First-principles data

formula; symmetry; lab value; theory; result
YFeO3; P63cm; YFeO3 (Pnma): volume 11.19 Å³/atom (diffraction); r²SCAN+U; mean atomic volume 12.5 Å3/atom
CuMn2O4; I41/amd; CuMn2O4 (Fd-3m): density 5270 kg/m³; r2SCAN meta-GGA; "ρ_calc 5.50 g/cm³; cohesive energy per atom 4.81 eV atom⁻¹; DOS at the Fermi level 0.47 per eV per atom"
ordered PdI2.5Br0.5; C2; -; HSE06 hybrid DFT; theoretical minimum direct energy gap 0.59 eV
BaSeF; Cmce; -; r²SCAN+rVV10; theoretical energy gap 1.41 eV